cubic KTaO3 (potassium tantalate) [No. 221] by r²SCAN -> formation energy -2.93 eV/atom; vs measured: formation enthalpy = -1408 kJ/mol (perovskite, powder, calorimetry)